formula & symmetry & case & method & remark & calculated band gap Eg [eV] & experimental value \\
\hline
Zn2SeTe & P3m1, #156 & at 4 GPa & HSE06@PBE & - & 1.50 & ZnSe0.5Te0.5 (alloy, F-43m) at ambient pressure: band gap = 2.3 eV \\
Cd4S2TeSe & Pm & Pm order with 46% unlike pairs & PBE0@PBE & - & 1.85 & - \\
Ba2CaAs2 & Cmc2_1, #36 & +1.2% biaxial strain in the (001) plane & DFT (PBEsol) & - & 0.89 & - \\
KYTi2O6 & P4/mmm & - & DFT (PBE) & - & 1.61 & - \\
Sr-åkermanite (Sr2MgSi2O7) & P-421m & - & PBEsol+D3 & - & 4.54 & optical gap = 7.0 eV (roughly, between 10 K and room temperature, from the excitation spectra of Eu²⁺) \\
Si3GeO8 & Pmmm, #47 & +0.5% uniaxial strain along [100] & PBE0@PBE & - & 6.82 & - \\
Sr2RuSnO6 & I4/m, #87 & at 10 GPa & DFT (r2SCAN) & doubtful: the run may have ended in a false, metastable or unconverged electronic or spin state & 0.00 & - \\
Pt4Bi7Sb & R3, #146 & +0.8% biaxial strain in the (0001) plane & DFT (PBEsol) & - & 0.00 & - \\
wurtzite zinc(II) oxide & P6_3mc, #186 & - & PBE+D3(BJ) & - & 0.78 & band gap = 3.4 eV (298 K) \\
K4HgP2 & R-3m, #166 & - & DFT-LDA & - & 1.05 & - \\
Cu2ScN2I & I-4m2, #119 & - & DFT (r2SCAN) & - & 0.00 & - \\
InB2AlN4 & P3m1, #156 & - & GW (G0W0 from PBE) & - & 1.83 & - \\